[LDA] Au-Fe compound Au3Fe in C2/m: density of states within about 0.2 eV of the Fermi level = 0.792 states/eV per atom, mean Fermi velocity = 3.518 10⁵ m/s, spin polarisation near the Fermi level = -65.43 %, largest spin moment on one atom = 2.909 μB; vs experiment: Au3Fe (alloy, Fm-3m): ordered moment = 3 μB (for Fe, SQUID magnetometry)
[PBE+D3(BJ)] ZrTaSnSe6 in P3m1, at 4 GPa: density of states within about 0.2 eV of the Fermi level = 0.303 states/eV per atom
[r2SCAN] Mo in Im-3m, under 1.5 GPa: density of states within about 0.2 eV of the Fermi level = 0.562 states/eV per atom, mean Fermi velocity = 8.434 10⁵ m/s, melting point = 2823 K; vs experiment: Mo (Im-3m) at ambient pressure: melting point = 2620 °C (polycrystal, arc melted)
[PBE] Ge2 Si1 in Fm-3m, keeping the Pt2Si lattice: density of states within about 0.2 eV of the Fermi level = 0.410 states/eV per atom, mean Fermi velocity = 14.33 10⁵ m/s, elastic constant C11 = 165.9 GPa, elastic constant C12 = 152.2 GPa, elastic constant C44 = -9.71 GPa